{"compound": "Nb2CIn MAX phase", "space_group": "#194", "method": "DFT-PBE", "heat of formation [eV per atom]": -0.50}
{"compound": "Ca2ZnN2", "space_group": "#139", "method": "DFT-r2SCAN", "heat of formation [eV per atom]": -0.89, "measured": "formation enthalpy = -379 kJ/mol, or -0.785 eV/atom (298 K, calorimetry)"}
{"compound": "HfWC2", "space_group": "#164", "method": "DFT-r2SCAN", "heat of formation [eV per atom]": -0.20}
{"compound": "YTiGa", "space_group": "P4/nmm", "method": "DFT (LDA)", "heat of formation [eV per atom]": -0.44}
{"compound": "GaAlSb2", "space_group": "I-42d", "method": "PET-OMAD-S (machine-learned potential)", "heat of formation [eV per atom]": -0.12}
{"compound": "IrCuAl2", "space_group": "P4/mmm", "method": "optB88-vdW", "heat of formation [eV per atom]": -0.58}
{"compound": "Cd2HgSSe2", "space_group": "#119", "method": "DFT-PBEsol", "heat of formation [eV per atom]": -0.45}
{"compound": "Cr3Si-type V3Pt", "method": "DFT-r2SCAN", "heat of formation [eV per atom]": -0.49}
{"compound": "antiperovskite Ti3InC", "method": "DFT-r2SCAN", "heat of formation [eV per atom]": -0.68}
{"compound": "CaCd2Sb2", "space_group": "#164", "method": "AM05", "heat of formation [eV per atom]": -0.43}
{"compound": "TiMoSiC", "space_group": "#186", "method": "DFT (LDA)", "remark": "doubtful: it includes the strain energy of another functional's geometry", "heat of formation [eV per atom]": -0.65}
{"compound": "In2GaP3", "space_group": "#119", "method": "PET-OMAD-S (machine-learned potential)", "heat of formation [eV per atom]": -0.25}